{"formula": "trigonal InGa7P8", "sg": "P3m1", "xc": "LDA", "crystal density [g cm⁻³]": 4.361, "mean nearest-neighbour (NN) spacing [Å]": 2.350, "cell parameter a [Å]": 3.838, "c-axis lattice parameter [Å]": 25.39, "mean P-site bond distance (CN = 4) [Å]": 2.361}
{"formula": "rhombohedral Sc2GaAlN4", "sg": "R3m", "case": "P = 6 GPa", "xc": "LDA", "average volume per atom [Å³/atom]": 9.6}
{"formula": "rhombohedral In5P3As2", "sg": "R3m", "xc": "PBEsol+D3", "average volume per atom [Å³/atom]": 26.5}
{"formula": "rock-salt vanadium(III) nitride", "xc": "MS2", "density of electronic states g(E) within roughly 0.2 eV on either side of the Fermi level [states/eV per atom]": 0.818, "Fermi velocity averaged over the Fermi surface [10⁵ m/s]": 4.301}
{"formula": "orthorhombic InGaTe2", "sg": "Pmn21", "xc": "PBEsol", "average volume per atom [Å³/atom]": 27.1}
{"formula": "cubic indium(II) sulfide", "sg": "Fm-3m", "xc": "LDA", "average volume per atom [Å³/atom]": 21.4, "experiment": "InS (Pnnm): volume = 23.29 Å³/atom (diffraction)"}
{"formula": "orthorhombic BaSrCuO3", "sg": "Imm2", "case": "-1% (001) biaxial strain", "xc": "PBE", "cell parameter a [Å]": 3.677, "b [Å]": 4.056, "c-axis lattice parameter [Å]": 13.05, "crystal density [g cm⁻³]": 5.742, "mean nearest-neighbour (NN) spacing [Å]": 2.189, "shortest O–X distance (X in the first shell) [Å]": 1.941}
{"formula": "CaHBO3", "sg": "P21/c", "case": "+1% biaxial strain in the (001) plane", "xc": "PBE", "maximum distance from Ca to its first-shell neighbors [Å]": 2.439, "out-of-plane strain ε⊥ for the (001) orientation [%]": -1.201}
{"formula": "tetragonal K2TaNbO6", "sg": "P4/mmm", "xc": "PBEsol", "remark": "without LO-TO splitting", "highest-frequency Γ mode without LO–TO splitting [cm⁻¹]": 819}
{"formula": "rhombohedral carborundum", "sg": "R-3m", "case": "under uniaxial strain of -1.6% in the [11-20] direction", "xc": "PBE", "remark": "without LO-TO splitting", "highest-frequency Γ mode without LO–TO splitting [cm⁻¹]": 886, "experiment": "unstrained SiC (3-layer polytype, F-43m): highest zone-centre phonon = 795 cm⁻¹ (Raman)"}
{"formula": "WMoP2Br2", "sg": "P-6m2", "case": "at 0.5 GPa", "xc": "LDA", "density of electronic states g(E) within roughly 0.2 eV on either side of the Fermi level [states/eV per atom]": 0.951}
{"formula": "WReTe4", "sg": "Pm", "xc": "PBE+D3(BJ)", "average volume per atom [Å³/atom]": 24.5}
{"formula": "trigonal NbSn2S6", "sg": "P-3m1", "case": "P = 6 GPa", "xc": "r²SCAN+rVV10", "average volume per atom [Å³/atom]": 19.4}
{"formula": "NaLiBi2O6", "sg": "R3", "xc": "PBE", "crystal density [g cm⁻³]": 6.216, "mean nearest-neighbour (NN) spacing [Å]": 2.119, "cell parameter a [Å]": 5.612, "c-axis lattice parameter [Å]": 15.98, "average Bi-site bond length (first coordination sphere) [Å]": 2.137}
{"formula": "orthorhombic HfTi3O8", "sg": "Immm", "case": "+0.75% (001) biaxial strain", "xc": "AM05", "remark": "doubtful", "me* [m0]": 0.99}
{"formula": "zinc-blende cadmium(II) selenide", "sg": "F-43m", "case": "-1% (001) biaxial strain", "xc": "bond-order (force field)", "average volume per atom [Å³/atom]": 27.4, "experiment": "unstrained CdSe (P63mc): volume = 28.05 Å³/atom (diffraction)"}
{"formula": "Sn2CO2", "case": "two-dimensional (2D) nanosheet, biaxial strain ε∥ = +3%", "xc": "MACE-MPA-0+D3(BJ) (machine-learned potential)", "remark": "without LO-TO splitting", "highest-frequency Γ mode without LO–TO splitting [cm⁻¹]": 508}
{"formula": "scandium sesquitelluride", "case": "two-dimensional (2D) nanosheet", "xc": "PBEsol", "mean nearest-neighbour (NN) spacing [Å]": 2.853, "thickness between the outermost atoms [Å]": 6.850, "cell parameter a [Å]": 4.075, "mean Sc-site bond distance (CN = 6) [Å]": 2.913}
{"formula": "hexagonal dipotassium peroxide", "sg": "P-62m", "xc": "HSE06@PBE", "theoretical E_gap [eV]": 4.23}
{"formula": "monoclinic TaNbMoSi6", "sg": "P2", "case": "under uniaxial strain of +2% in the [001] direction", "xc": "PBEsol", "density of electronic states g(E) within roughly 0.2 eV on either side of the Fermi level [states/eV per atom]": 0.295, "ΔE vs. the undeformed cell [meV per atom]": 5.499, "uniaxial stress (tension positive) [GPa]": 6.420}
{"formula": "orthorhombic Sr2ZrHfO6", "sg": "Pmm2", "xc": "MACE-MPA-0 (machine-learned potential)", "average volume per atom [Å³/atom]": 14.6}
{"formula": "trigonal zinc diselenide", "sg": "P-3m1", "xc": "PBE+D3(BJ)", "crystal density [g cm⁻³]": 6.327, "mean nearest-neighbour (NN) spacing [Å]": 2.577, "cell parameter a [Å]": 3.784, "c-axis lattice parameter [Å]": 4.726, "minimum pair distance r_min around Zn sites [Å]": 2.577}
{"formula": "GaAlNP", "sg": "P3m1", "case": "-1% biaxial strain in the (10-10) plane", "xc": "LDA", "average volume per atom [Å³/atom]": 15.1}
{"formula": "antiperovskite MgCCo3", "sg": "Pm-3m", "case": "non-spin-polarized", "xc": "PBE", "cell parameter a [Å]": 3.768, "crystal density [g cm⁻³]": 6.616, "mean nearest-neighbour (NN) spacing [Å]": 2.040, "experiment": "MgCCo3 (Pm-3m): a = 3.802 Å (powder X-ray diffraction)"}
{"formula": "trigonal GeSi3", "sg": "P3m1", "case": "+2% equibiaxial strain in (10-10), other strain components zero", "xc": "HSE06", "theoretical E_gap [eV]": 0.88}
{"formula": "tetragonal Li3Ag", "sg": "I4/mmm", "xc": "PBE+D3(BJ)", "vL (polycrystal) [km s⁻¹]": 3.711, "transverse wave speed cT in a polycrystalline solid [km s⁻¹]": 1.861, "Debye temperature ΘD from the average sound velocity [K]": 250.0}
{"formula": "tetragonal NbAlC2", "sg": "P4/mmm", "xc": "PBEsol", "average volume per atom [Å³/atom]": 10.4}
{"formula": "orthorhombic Ga2AlSbAs2", "sg": "Imm2", "xc": "PBEsol", "formation energy from the elements [eV per atom]": -0.24}
{"formula": "tetragonal PdRu", "sg": "P4/mmm", "xc": "PBE", "Debye temperature ΘD from the average sound velocity [K]": 419.9}
{"formula": "orthorhombic TiGeO4", "sg": "Pmmm", "case": "+2% strain along the [100] axis, no transverse cell relaxation", "xc": "GLLB-SC", "theoretical E_gap [eV]": 2.97}
{"formula": "InPtAgGa", "sg": "F-43m", "case": "on the lattice of MgPtAgGa", "xc": "PBEsol", "mean nearest-neighbour (NN) spacing [Å]": 2.742, "mean In-site bond distance (CN = 8) [Å]": 2.742}
{"formula": "WMoS2Se2", "case": "sheet, +0.75% biaxial strain in its plane", "xc": "PBE", "ΔE vs. the undeformed cell [meV per atom]": 1.389, "average in-plane stress σ2D (+ tensile, − compressive) [N/m]": 1.110}